Within PET-OMAD-S (machine-learned potential), α-zirconium monosilicide (100) (Pnma) (thickness t = 14.0 Å) is found to have a surface energy of 2.37 J/m^2.

Neutral v$_{Sn}$ in hexagonal La$_{5}$Sn$_{3}$ (P6$_{3}$/mcm) (La-rich case, periodic cell with 32 atoms) was studied in r²SCAN, where its energy of formation equals 1.05 eV.

Within PET-OMat-S (machine-learned potential), Sr$_{Y}$ in tetragonal EuY$_{2}$Se$_{4}$ (I$\bar{4}$2d) (1 of 8 replaced) is found to have a substitution energy of -0.07 eV.

Bi$_{Te}$ in trigonal tellurium (Te) (P3$_{1}$21) (1 of 27 replaced) was studied in MACE-MPA-0 (machine-learned potential) (remark: doubtful: this method may have relaxed the cell to another structure than the given one), where its substitution energy equals -0.37 eV.

V2SbTeS (P21/m) was studied in GGA-PBEsol, where its shortest interatomic distance equals 2.275 Å.

w-boron nitride (10$\bar{1}$0) (P6$_{3}$mc) (thickness t = 13.2 Å) was studied in GGA-PBEsol, where its calculated minimum direct energy gap equals 4.594 eV. Experiment gives BN (hexagonal (layered), P63/mmc) a smallest direct gap of 6.42 eV (film, 300 K, photocurrent excitation spectroscopy).

A two-dimensional crystal of hexagonal gallium monosulfide (GaS) (P$\bar{6}$m2) (1-layer-thick film) was studied in LDA, where its cleavage energy equals 0.14 J/m^2.

Neutral F$_{i}$ in cubic ordered Ga$_{0.25}$Sc$_{0.75}$N (P$\bar{4}$3m) (32-atom host supercell) was studied in GGA-PBEsol, where its total magnetic moment per cell equals 0.994 μB and its maximum site-projected spin moment equals 0.112 μB.

A neutral In vacancy (site 2 of 2) in In2GaAl3N6 (P3m1) (36-atom cell, from the pure elements) was studied in GGA-PBE, where its energy of formation equals 5.11 eV.

orthorhombic WSiGe (Cmmm) was studied in PET-OMAD-S (machine-learned potential), where its ΔH$_{f}$ equals -0.21 eV atom⁻¹.

Within SCAN, monoclinic ordered Sc$_{0.8}$Al$_{0.2}$N (110) (C2/m) (thickness t = 8.8 Å) is found to have a calculated minimum direct energy gap of 1.047 eV.

Within LDA, orthorhombic Si$_{2}$CGe (100) (Pmn2$_{1}$) (thickness t = 6.7 Å) is found to have a CBM depth below vacuum of 4.72 eV.

Within GGA-PBE, Hf3TiN4 (Pm-3m) is found to have a near-Fermi-level density of states (DOS, window half-width ≈ 0.4 eV) of 0.377 states/eV per atom.

Within GGA-PBE, hexagonal dihafnium sulfide (Hf$_{2}$S) (P6$_{3}$/mmc) is found to have a near-Fermi-level density of states (DOS, window half-width ≈ 0.4 eV) of 0.429 states/eV per atom.

In$_{Cd}$ in rhombohedral ordered Cd$_{0.5}$Hg$_{0.5}$Se$_{0.5}$Te$_{0.5}$ (R3m) (1 of 7 replaced) was studied in LDA, where its substitution energy equals 0.55 eV.

Within GGA-PBE, Mo$_{W}$ in tetragonal TiWRh$_{2}$ (P4/mmm) (12.5% Mo substitution) is found to have a near-Fermi-level density of states (DOS, window half-width ≈ 0.4 eV) of 0.881 states/eV per atom.